Rh2(TeO3)3 (P6_3/m) was studied in r²SCAN, where its calculated band gap equals 1.6 eV.
Within r²SCAN, TiRe (Pm-3m) is found to have a calculated band gap of 0.0 eV.
Within HSE06, Ga2AlN3 (Imm2) is found to have a calculated band gap of 3.8 eV. In experiments on Ga2AlN3 (alloy, P63mc), the band gap is 4.09 eV (film, photoluminescence peak).
NaLiCd2Al2F12 (P312) was studied in HSE06, where its calculated band gap equals 7.5 eV.
CuNbSe2 (P6_3mc) was studied in r²SCAN+rVV10, where its calculated band gap equals 0.2 eV.
Within PBEsol, Pt4CuAl (Cmmm) is found to have a calculated band gap of 0.0 eV.
Within HSE06, Lu2O2Te (I4/mmm) is found to have a calculated band gap of 1.2 eV.
Y3ScS6 (Ia-3) was studied in DD-RSH-CAM with spin-orbit coupling, where its calculated band gap equals 3.5 eV.
Tl2Ge2S3 (R-3m) was studied in HSE06, where its calculated band gap equals 0.1 eV.
ThNiCu (Pnma) was studied in PBEsol, where its calculated band gap equals 0.0 eV.
Within HSE06, ZnTaNbO6 (P2_12_12) is found to have a calculated band gap of 5.1 eV.
Within HSE06, In3GaN4 (Cm) is found to have a calculated band gap of 1.0 eV.